Simulation summary

## SiGe (P3m1)
PBEsol0 results
computed max. energy gap near EF: 1.543 eV
computed energy gap between occupied and unoccupied states: 1.543 eV
experimental value: Si0.5Ge0.5 (alloy, amorphous): optical gap = 1.45 eV (film, hydrogenated a-Si,Ge:H, about 50 at.% Ge, glow discharge, Tauc plot)

## CaCH2O3Cl (C2/m)
HSE06@PBE results
computed max. energy gap near EF: 5.231 eV
computed energy gap between occupied and unoccupied states: 5.231 eV

## calcium carbodiimide (CaCN2) (C2/m), (0001) biaxial strain, ε∥ = -0.5%
HSE06@PBE results
computed max. energy gap near EF: 4.883 eV
computed energy gap between occupied and unoccupied states: 4.883 eV

## HfZr3O8 (Pmm2), neutral O vacancy (site 3 of 6), 24-atom cell
HSE06@PBE results
computed max. energy gap near EF: 3.470 eV
computed energy gap between occupied and unoccupied states: 1.965 eV

## antiperovskite Ca3SnO (Pm-3m), neutral tin vacancy (VSn), supercell size: 35 atoms
PBEsol results
computed max. energy gap near EF: 0.418 eV
computed energy gap between occupied and unoccupied states: 0.000 eV

## Ge3Si3N8 (C2)
PBE+D3(BJ) results
computed max. energy gap near EF: 2.771 eV
computed energy gap between occupied and unoccupied states: 2.771 eV

## Sc3InGa2N6 (Cm)
HSE06 results
computed max. energy gap near EF: 2.458 eV
computed energy gap between occupied and unoccupied states: 2.458 eV

## BaSi6N8 (Imm2), carbon-for-nitrogen substitution (CN) (site 1 of 3), C doping level: 12.5%
HSE06@PBE results
computed max. energy gap near EF: 1.920 eV
computed energy gap between occupied and unoccupied states: 1.455 eV
total spin magnetic moment of the cell: 1 μB
largest on-site spin moment: 0.214 μB

## matlockite PbFCl, (001) biaxial strain, ε∥ = -1.5%
PBE0@PBE results
computed max. energy gap near EF: 5.175 eV
computed energy gap between occupied and unoccupied states: 5.175 eV
experimental value: unstrained PbFCl (P4/nmm): band gap = 5.2 eV (single crystal, reflection spectroscopy)

## SrTaNO2 (C2/m)
HSE06 results
computed max. energy gap near EF: 2.249 eV
computed energy gap between occupied and unoccupied states: 2.249 eV
experimental value: SrTaNO2 (tetragonal perovskite, I4/mcm): band gap = 2.1 eV (powder, diffuse reflectance)

## ilmenite-type LN
HSE06@PBE results
computed max. energy gap near EF: 5.909 eV
computed energy gap between occupied and unoccupied states: 5.909 eV
experimental value: LiNbO3 (R3c): band gap = 3.88 eV (UV absorption edge)

## Ba5SrO6 (C2/m)
PBE results
computed max. energy gap near EF: 2.217 eV
computed energy gap between occupied and unoccupied states: 2.217 eV

## MgZnO2 (P4/mmm), neutral Zn vacancy, 32-atom cell
HSE06 results
computed max. energy gap near EF: 3.048 eV
computed energy gap between occupied and unoccupied states: 0.000 eV
largest on-site spin moment: 0.180 μB
experimental value: MgZnO2 (alloy, P63mc): band gap = 4.5 eV (film)

## Zn8S5Se3 (P3m1)
PBEsol results
computed max. energy gap near EF: 1.391 eV
computed energy gap between occupied and unoccupied states: 1.391 eV

## InGaAlN3 (Cm)
PBE0@PBE results
computed max. energy gap near EF: 2.975 eV
computed energy gap between occupied and unoccupied states: 2.975 eV

## Sn3Ge4Si3 (P1), neutral antisite tin on the germanium sublattice (SnGe) (next to 2 Ge, 1 Si and 1 Sn), supercell size: 30 atoms
r2SCAN results
computed max. energy gap near EF: 0.374 eV
computed energy gap between occupied and unoccupied states: 0.374 eV